First-principles data

* monoclinic PdCo2Pt (C2/m): PBE density of states within about 0.4 eV of the Fermi level 1.105 states/eV per atom, spin polarisation near the Fermi level -67.84 %, largest spin moment on one atom 1.948 μB
* HfZrCN (P-6m2), 2 + 2 superlattice: r2SCAN density of states within about 0.4 eV of the Fermi level 0.245 states/eV per atom
* FeB (Cmcm): rev-vdW-DF2 density of states within about 0.4 eV of the Fermi level 0.797 states/eV per atom, spin polarisation near the Fermi level -47.66 %, largest spin moment on one atom 1.335 μB [experimental value: FeB (Pnma): ordered moment 1.1 μB (for Fe, 4 K, magnetisation)]
* tetragonal HfZrN (P-421m), superlattice period 2 + 2: PBEsol density of states within about 0.4 eV of the Fermi level 0.458 states/eV per atom
* body-centered cubic V: LDA density of states within about 0.4 eV of the Fermi level 1.623 states/eV per atom
* tetragonal Fe2PdNi (P4/mmm): LAK density of states within about 0.4 eV of the Fermi level 0.544 states/eV per atom, spin polarisation near the Fermi level -56.63 %, largest spin moment on one atom 3.088 μB
* ZrNbCN (P4/mmm), 1 + 1 superlattice: PBE density of states within about 0.4 eV of the Fermi level 0.375 states/eV per atom
* HfZrV2Re2 (Pmma), 2 + 2 superlattice: PBE density of states within about 0.4 eV of the Fermi level 0.632 states/eV per atom
* orthorhombic Pd2PbGe (Pmn21): LDA density of states within about 0.4 eV of the Fermi level 0.312 states/eV per atom
* hcp Ti: AM05 (remark: doubtful: the average over energy may be far from the value at the Fermi level itself, and can even change the other way) density of states within about 0.4 eV of the Fermi level 1.184 states/eV per atom
* Li (Fm-3m): LDA (VWN) density of states within about 0.4 eV of the Fermi level 0.489 states/eV per atom
* monoclinic HfZrNbNiSi4 (Pm), superlattice period 1 + 1: PBE density of states within about 0.4 eV of the Fermi level 0.458 states/eV per atom
* rhombohedral PdRh (R-3m), superlattice period 2 + 2: PBE density of states within about 0.4 eV of the Fermi level 1.529 states/eV per atom
* VSiC2 (P63mc): vdW-DF-cx density of states within about 0.4 eV of the Fermi level 0.540 states/eV per atom
* rhombohedral FeCoPdNi (R3m): r2SCAN density of states within about 0.4 eV of the Fermi level 1.051 states/eV per atom, spin polarisation near the Fermi level -72.81 %, largest spin moment on one atom 3.086 μB
* trigonal VCrMo2N4 (P-3m1), superlattice period 2 + 2: LDA (remark: doubtful) density of states within about 0.4 eV of the Fermi level 0.581 states/eV per atom
* orthorhombic TaNbAsP (Imm2): PBE density of states within about 0.4 eV of the Fermi level 0.266 states/eV per atom
* trigonal CdMnO2 (P3m1): rSCAN (remark: not the ground state) density of states within about 0.4 eV of the Fermi level 0.120 states/eV per atom, spin polarisation near the Fermi level 61.37 %, largest spin moment on one atom 4.353 μB
* orthorhombic ZrTaSi2 (Pmn21): r2SCAN density of states within about 0.4 eV of the Fermi level 0.419 states/eV per atom
* orthorhombic ZrNbSi2 (Immm): PBE density of states within about 0.4 eV of the Fermi level 0.480 states/eV per atom
* hexagonal HfZr (P-6m2), superlattice period 3 + 3: PBE density of states within about 0.4 eV of the Fermi level 1.008 states/eV per atom, Drude plasma energy (mean over directions) 3.686 eV, Drude plasma energy (in the basal plane) 3.814 eV, Drude plasma energy (along c) 3.416 eV, resistivity times mean free path, ρλ (mean over directions) 16.80 10⁻¹⁶ Ω m², resistivity times mean free path, ρλ (in the basal plane) 16.26 10⁻¹⁶ Ω m²
* trigonal CoPtNi4Cu2 (P3m1), superlattice period 1 + 1: PBEsol density of states within about 0.4 eV of the Fermi level 1.223 states/eV per atom, spin polarisation near the Fermi level -58.54 %, largest spin moment on one atom 1.707 μB
* trigonal Zr2CN (P-3m1), superlattice period 1 + 1: PW91 density of states within about 0.4 eV of the Fermi level 0.337 states/eV per atom
* YCu2SiGe (I4mm): PBE density of states within about 0.4 eV of the Fermi level 0.230 states/eV per atom